Computed values

According to PET-OMat-S (machine-learned potential), Cd3SnSe4 in Cmmm has a formation energy of -0.47 eV atom⁻¹.
At the GGA-PBEsol level, SnSi5C4Ge2 in P3m1 shows a formation energy of 0.36 eV atom⁻¹.
At the PET-OMat-S (machine-learned potential) level, CoPt4Pd3Si8 in Pm, #6 shows a formation energy of -0.59 eV atom⁻¹.
At the GGA-PBE level, Os2N3F3 in C2 (remark: doubtful: it includes the strain energy of another functional's geometry) shows a formation energy of -0.45 eV atom⁻¹.
At the GGA-PBEsol level, ZrTi7N8 in P2/m, #10 shows a formation energy of -1.95 eV atom⁻¹.
According to GGA-PBEsol, YHf2Zr in Pmm2 has a formation energy of 0.08 eV atom⁻¹.
According to MACE-MPA-0 (machine-learned potential), Ta3NbTi2C6 in C2, #5 has a formation energy of -0.76 eV atom⁻¹.
At the r²SCAN level, SnSiO4 in P21 shows a formation energy of -2.27 eV atom⁻¹.
According to GGA-PBEsol, Ba2ZrTiO6 in Fm-3m, #225 has a formation energy of -3.30 eV atom⁻¹.
According to GGA-PBEsol, Hf2NbO6 in P-3m1, #164 has a formation energy of -3.11 eV atom⁻¹.
At the LDA level, B1 hafnium nitride shows a formation energy of -2.19 eV atom⁻¹. In experiments on it, the formation enthalpy is -373.6 kJ/mol, or -1.936 eV/atom (298 K, Kubaschewski thermochemical tables).
At the PET-OMAD-S (machine-learned potential) level, Mo6C5 in C2/m, #12 shows a formation energy of -0.06 eV atom⁻¹.